Calculated properties

Calculations on orthorhombic ReAg (Cmmm, No. 65) with AM05 yield an atomic volume of 15.6 A^3/atom.
With DFT (PBE), we obtain for tetragonal LiMg₆GaO₈ (P4/mmm, No. 123) (uniaxially strained by +2% along [110]) an average lateral strain of -0.346 %.
With PBE+D3(BJ), we obtain for trigonal Hf₂TiS₆ (P3̄m1, No. 164) ((0001) plane strained biaxially by +0.8%) (remark: doubtful: the gap is so narrow that the bands may be inverted) an electron band mass of 0.93 m_0.
With HSE06@PBE, we obtain for sinoite (Si₂N₂O) (uniaxially strained by +1.2% along [100]) a calculated lowest direct bandgap of 6.490 eV.
Calculations on tetragonal As₂S₂Te (I4₁md, No. 109) with HSE06@PBE yield a calculated lowest direct bandgap of 1.204 eV.
With revPBE, we obtain for orthorhombic Sn₂HfTiO₆ (Amm2, No. 38) (ε = +2.4% along [001], all other strain components zero) a directionally averaged hole effective mass (harmonic mean) of 0.529 m_0.
Calculations on SrMgO2 (Pnma) with DFT (PBE) yield an electron band mass of 0.36 m_0.
Calculations on tetragonal MoP (I4₁md, No. 109) with DFT (PBE) yield an atomic volume of 14.6 A^3/atom. Experimentally, MoP (P-6m2) has a volume of 14.35 Å³/atom (diffraction).